First-principles data

trigonal BaAl2Sn2O8 (barium aluminum tin oxide) [P-3] was studied in PBEsol, where its electron effective mass equals 0.46 mₑ.

AlGa3S4Br4 [Cm] was studied in evGW@r2SCAN, where its calculated band-gap energy equals 5.0 eV.

monoclinic Pt-Co-Cu-Al compound Pt3CoCu6Al2 [Cm] was studied in SevenNet-0 (machine-learned potential), where its volume per atom equals 13 Å^3/atom.

monoclinic La2In2SeS5 [Cm] was studied in optPBE-vdW, where its direction-averaged hole mass mh (harmonic mean) equals 1.002 mₑ.

Within HSE06, monoclinic Ba2UP2O10 [C2/m] (+1.5% biaxial strain in the (100) plane) is found to have a d_max from Ba to its first coordination shell of 3.348 Å and a strain perpendicular to the (100) plane of -1.059 %.

Within r²SCAN, monoclinic Y6As2SbBi3 [C2/m] (-3% uniaxial strain along [100]) is found to have a mean density of states in a window of roughly ±0.4 eV centred on EF of 0.126 states/eV per atom, a ΔE vs. the undeformed cell of 11.65 meV per atom and a uniaxial normal stress (compression negative) of -4.403 GPa.

Within GFN1-xTB (tight binding), 21R-silicon carbide [R3m] (+2.25% shear strain between [1-100] and [11-20]) is found to have a calculated lowest direct bandgap of 2.928 eV. Experimentally, unstrained SiC (3C, F-43m) has a smallest direct gap of 6.0 eV (298 K).

Ni7Al [I4/mmm] was studied in r²SCAN (remark: doubtful: it includes the strain energy of another functional's geometry), where its ΔHf equals -0.2 eV per atom.

Ga4NP2As [Pmm2] was studied in r²SCAN, where its mean density of states in a window of roughly ±0.2 eV centred on EF equals 0.014 states/eV per atom.

tetragonal V5RuGe2 (vanadium ruthenium germanide) [P-4m2] (-2.4% uniaxial strain along [100], other dimensions held) was studied in HSE03, where its mean density of states in a window of roughly ±0.2 eV centred on EF equals 0.408 states/eV per atom, its ΔE vs. the undeformed cell equals 10.15 meV per atom and its uniaxial normal stress (compression negative) equals -10.82 GPa.

orthorhombic MgIr2C6 (magnesium iridium carbide) [Cmmm] was studied in PBEsol, where its volume per atom equals 13 Å^3/atom.

hexagonal Sr-Mg-Al compound SrMgAl4 [P6/mmm] was studied in HSE06, where its mean density of states in a window of roughly ±0.2 eV centred on EF equals 0.416 states/eV per atom.

trigonal Ti-Mo compound Ti5Mo4 [P-3m1] (-2.4% biaxial strain in the (10-10) plane) was studied in EAM (force field), where its volume per atom equals 16 Å^3/atom.

orthorhombic Rh2B (rhodium boride) [Pnnm] (at 4 GPa) was studied in r²SCAN, where its density equals 10.18 g/cm³, its mean nearest-neighbour distance equals 2.090 Å and its average distance from the Rh site to its 3 nearest neighbors equals 2.099 Å.

Within QSGW, Nb2O5 [P-1] (at 16 GPa) is found to have a calculated band-gap energy of 4.2 eV. In experiments on Nb2O5 (phase not stated) at ambient pressure, the band gap is 3.4 eV (approximate).

tetragonal Pt-Ag-Sn compound Pt4Ag3Sn [I4/mmm] was studied in PBEsol, where its ΔHf equals -0.1 eV per atom.

cubic NaLaCo4O8 (sodium lanthanum cobalt oxide) [F-43m] was studied in r²SCAN, where its ΔHf equals -1.7 eV per atom.

trigonal BaMoSbO6 [P-31c] was studied in PET-OMat-S (machine-learned potential), where its K0 equals 85 GPa.

Within r²SCAN, cubic NbCo2Sb (niobium cobalt antimonide) [Fm-3m] is found to have a mean density of states in a window of roughly ±0.2 eV centred on EF of 0.603 states/eV per atom, a mean magnitude of the group velocity on the Fermi surface of 2.320 10⁵ m/s, a spin polarization near EF of 31.97 % and a maximum local spin moment of 1.522 μ_B.

orthorhombic strontium stannate [Pnma] (+5.4% shear strain between [001] and [010]) was studied in r²SCAN, where its electron effective mass equals 0.36 mₑ.

orthorhombic Ag-Al compound Ag2Al [Cmmm] (+1% uniaxial strain along [010]) was studied in PBEsol, where its volume per atom equals 16 Å^3/atom.

orthorhombic Fe-Ni compound Fe3Ni [Cmmm] was studied in OFR2, where its mean density of states in a window of roughly ±0.2 eV centred on EF equals 0.972 states/eV per atom, its mean magnitude of the group velocity on the Fermi surface equals 3.017 10⁵ m/s, its spin polarization near EF equals -19.39 % and its maximum local spin moment equals 2.485 μ_B.

Within PBEsol, tetragonal Cu3AsS4 is found to have a mean density of states in a window of roughly ±0.2 eV centred on EF of 0.166 states/eV per atom.

Within PET-OMAD-S+D3(BJ) (machine-learned potential), trigonal MgHgBeS3 (magnesium mercury beryllium sulfide) [P3m1] is found to have a volume per atom of 20 Å^3/atom.

hexagonal platinum monogermanide [P63/mmc] was studied in r²SCAN, where its calculated band-gap energy equals 0.0 eV. Measurements on PtGe (Pnma) find a band gap of 0 eV (a metal, no gap).

tetragonal Li4MnTe4 (lithium manganese telluride) [I-42m] was studied in PBEsol+SOC, where its mean density of states in a window of roughly ±0.2 eV centred on EF equals 0.399 states/eV per atom, its maximum local spin moment equals 3.315 μ_B and its maximum magnitude of the site-projected orbital moment equals 0.142 μ_B.

Rb3NiO2 [P42/mnm] (+1.5% uniaxial strain along [110]) was studied in r²SCAN, where its volume per atom equals 24 Å^3/atom.

Cs2LiInCl6 [Fm-3m] was studied in LDA, where its calculated band-gap energy equals 2.6 eV.

cubic manganese aluminum [Pm-3m] (-0.75% uniaxial strain along [111]) was studied in HSE06, where its calculated band-gap energy equals 0.0 eV.

hexagonal Hf2InP (hafnium indium phosphide) [P63/mmc] was studied in PBEsol, where its volume per atom equals 20 Å^3/atom.

monoclinic ZrMnO4 (zirconium manganese oxide) [P21/c] was studied in HSE06, where its net magnetic moment μ equals 0.0 Bohr magnetons per atom.

orthorhombic LiCoCl3 (lithium cobalt chloride) [Cmc21] (spins ferromagnetic) was studied in rev-vdW-DF2, where its ΔHf equals -1.2 eV per atom.